First-principles data

formula & space group & functional & remark & formation energy per atom [eV/atom] & experiment \\
\hline
Au4BC & P4/mmm, tetragonal & HSE06 hybrid DFT & - & 1.29 & - \\
ZrRu4Zn2Ge & P4/mmm & DFT (PBEsol) & - & -0.26 & - \\
BeHg3Se2Te2 & Cmm2 & GAM & - & 0.00 & - \\
In2S & Cmcm, orthorhombic & r2SCAN+SOC & - & -0.42 & - \\
Al2La3 & Immm, orthorhombic & r2SCAN meta-GGA & - & -0.38 & - \\
Pb6SiO8 & F-43m, cubic & MACE-MPA-0+D3(BJ) (machine-learned potential) & - & -1.64 & - \\
NaSbTe2 & R-3m & r2SCAN meta-GGA & - & -0.54 & - \\
Ga2Ni2YMg & P-3m1, trigonal & DFT (PBEsol) & - & -0.51 & - \\
Pt2BaB2C & I4/mmm, tetragonal & r2SCAN meta-GGA & - & -0.46 & - \\
As2S3 & Pnma, orthorhombic & vdW-DF2 & - & -0.20 & As2S3 (P21/c): formation enthalpy = -92 kJ/mol (with the value derived for the crystal, at 298 K, by fluorine combustion calorimetry) \\
Au2CuZn4 & R-3m & r2SCAN+SOC & - & -0.19 & - \\
RhAuO2 & P63/mmc, hexagonal & DFT (PBEsol) & - & -0.53 & - \\
In2ZnLa3 & P4/mmm, tetragonal & r2SCAN+SOC & - & -0.54 & - \\
SnCa2GeTe4 & P2/m, monoclinic & DFT-LDA & doubtful: it includes the strain energy of another functional's geometry & -0.86 & - \\
NiCuV6 & Pm-3, cubic & r2SCAN meta-GGA & - & -0.07 & - \\
Sr3PbO4 & Pm-3m & DFT (PBEsol) & - & -2.38 & - \\